Calculated properties

Within DFT (PBEsol), HfSnSi2O8 in Immm is found to have a hole effective mass (harmonic mean over directions) of 1.543 mₑ and an excess enthalpy over a mechanical mixture of Cmmm SnSiO₄ and Cmmm HfSiO₄ of 6.900 meV atom⁻¹. Within MACE-MPA-0 (machine-learned potential), the point defect Zn_{Cu} in CuAlTe₂ in R-3m (1 out of 7) is found to have a substitution energy E_sub of -0.4 eV. NbSSe in P6₃mc was studied in rev-vdW-DF2, where its mean atomic volume equals 21 Å³ per atom. Within PBE+D3(BJ), the (110) surface of zinc-blende AlP in F-43m (9.7 Å film) is found to have an ionisation energy of 5.7 eV. A two-dimensional structure of InS was studied in DFT (PBE), where its electron affinity χ equals 4.7 eV. Within DFT-LDA, the point defect N_{O} in OsO₃ in Pm-3m (1 out of 24) (remark: doubtful: it includes the strain energy of another functional's geometry) is found to have a substitution energy E_sub of 2.3 eV. Within PBE0, the point defect Ge_{Si}× (site 2 of 8) in GeSi₂ in Cm (supercell of 24 atoms) is found to have a calculated widest band gap in the vicinity of the Fermi level of 1.800 eV and a calculated gap between the highest occupied and lowest unoccupied levels of 1.800 eV. the AgReO₄(001) surface in I4₁/a (11.3 Å thick film) was studied in DFT (r2SCAN), where its nearest-neighbor distance averaged over all atoms equals 1.875 Å, its film thickness t from the outermost nuclear positions equals 10.73 Å and its shortest nearest-neighbor distance equals 1.734 Å. Within DFT (PBE), the (100) surface of Ga4AlP5 in Imm2 (5.8 Å film) is found to have an ionisation energy of 5.5 eV. Within rVV10, the orthorhombic RuB₂(100) surface (7.1 Å thick film) is found to have a WF of 5.1 eV. Within DFT (PBEsol), a two-dimensional structure of HfSnSe₂S₂ (remark: doubtful: it includes the strain energy of another functional's geometry) is found to have an E_mix (reference: HfSnS₄ and HfSnSe₄ sheets of the same type) of 3.155 meV atom⁻¹. The point defect Fe_{Ni} in Ni in Fm-3m (1 out of 27) was studied in DFT (PBEsol), where its a-axis length equals 3.467 Å, its average distance from the impurity site to the 12 nearest atoms equals 2.445 Å and its relative change in volume per atom equals 0.267 %. A two-dimensional structure of SnPtS₄ in C2/m (2L) was studied in DFT-LDA, where its ionisation energy equals 6.2 eV. Within DFT (r2SCAN), a two-dimensional structure of SnPtS₂Se₂ is found to have a hole effective mass (harmonic mean over directions) of 0.388 mₑ. Within PBE+D3(BJ), the AgBiAsI(11-20) surface in R3m (12.5 Å thick film) (remark: doubtful: the cells may differ in a second way, such as a distortion that only some of them made, so their differences needn't come from the stated change) is found to have an electron affinity χ of 4.1 eV. In the lab, CoSe2 (Pa-3) shows a = 5.859 Å and a density of 7.09 g/cm³ (trogtalite, pyrite type, cubic). Within DFT (PBE), cubic CoSe₂ in Pa-3 is found to have an a-axis length of 5.847 Å, a calculated density of 7.207 g cm⁻³, a nearest-neighbor distance averaged over all atoms of 2.423 Å and a shortest nearest-neighbor distance of 2.423 Å. Within MACE-MPA-0 (machine-learned potential), the HfZrTiN₃(010) surface in Imm2 (4.5 Å thick film) is found to have an E_surf of 1.4 J/m². Within PET-OMat-S (machine-learned potential), W₂MoSi₆ in C222 is found to have a mean atomic volume of 14 Å³ per atom. Within DFT-LDA, the point defect V_{Li}× in rock-salt LiH (in the lithium-rich limit, using a cell of 54 atoms) is found to have an E_f of 3.2 eV. Within DFT (PBE), the Sc₂GaN₃(10-10) surface in P-3m1 (8.2 Å thick film) is found to have an ionisation energy of 4.2 eV. Measurements on HfPdSi (Pnma) find a = 6.57, b = 3.874, c = 7.565 Å (diffraction, on the paper's own axes). HfPdSi in Pnma was studied in DFT (PBEsol), where its a-axis length equals 6.531 Å, its unit-cell edge length b equals 3.859 Å, its unit-cell edge length c equals 7.531 Å, its calculated density equals 10.95 g cm⁻³, its nearest-neighbor distance averaged over all atoms equals 2.552 Å and its shortest nearest-neighbor distance equals 2.469 Å. Within DFT (PBEsol), PtAu in P4/mmm is found to have a formation energy from the elements of 0.0 eV atom⁻¹. Measurements on PbO (Pbcm) find a volume of 19.30 Å³/atom (diffraction). beta-PbO in Pbcm was studied in PBE+D3, where its mean atomic volume equals 20 Å³ per atom. The point defect Cd_{Ca} in Ca₂NiH₄ in Cmmm (1 out of 8) was studied in DFT (r2SCAN), where its average DOS within approximately ±0.4 eV of the Fermi level equals 0.264 states/eV per atom. Within DFT (PBEsol), the Ti₂CN(10-10) surface in R-3m (4.3 Å thick film) is found to have a WF of 4.0 eV. Within DFT (PBEsol), the (100) surface of PbSnSe2 in P4/nmm (8.7 Å film) is found to have an ionisation energy of 4.4 eV. Within MACE-MPA-0 (machine-learned potential), the point defect Cd_{Zn} in KZnF₃ fluoroperovskite (1 out of 8) is found to have a substitution energy E_sub of 0.7 eV. A sheet of Bi3SbTe3Se3 was studied in DFT (PBEsol), where its nearest-neighbor distance averaged over all atoms equals 2.903 Å, its distance between the outermost atomic planes equals 7.620 Å, its a-axis length equals 4.200 Å, its unit-cell edge length b equals 7.246 Å, its mean separation ⟨d⟩ between tellurium and its 3 closest neighbors equals 3.052 Å and its mean separation ⟨d⟩ between selenium and its 3 closest neighbors equals 2.917 Å. Within PET-MAD-S 1.6+D3(BJ) (machine-learned potential), the MgHg₂Zn₃O₆(100) surface in C2 (15.2 Å thick film) is found to have an E_surf of 0.9 J/m². Mg₃Ni₁₈Pt₂B₆ in Cm (pair in the far arrangement) was studied in DFT (PBE) (remark: doubtful: it includes the strain energy of another functional's geometry), where its energy change ΔE on forming the pair from isolated defects equals 0.077 eV. the MgSnN₂(11-20) surface in R3m (3.4 Å thick film) was studied in DFT (PBEsol), where its ionisation energy equals 5.4 eV. The point defect Ca_{Ba} in Ba₂FeNbO₆ in P4/mmm (1 out of 6) was studied in DFT (PBEsol) (remark: not the ground state; doubtful), where its substitution energy E_sub equals 0.3 eV.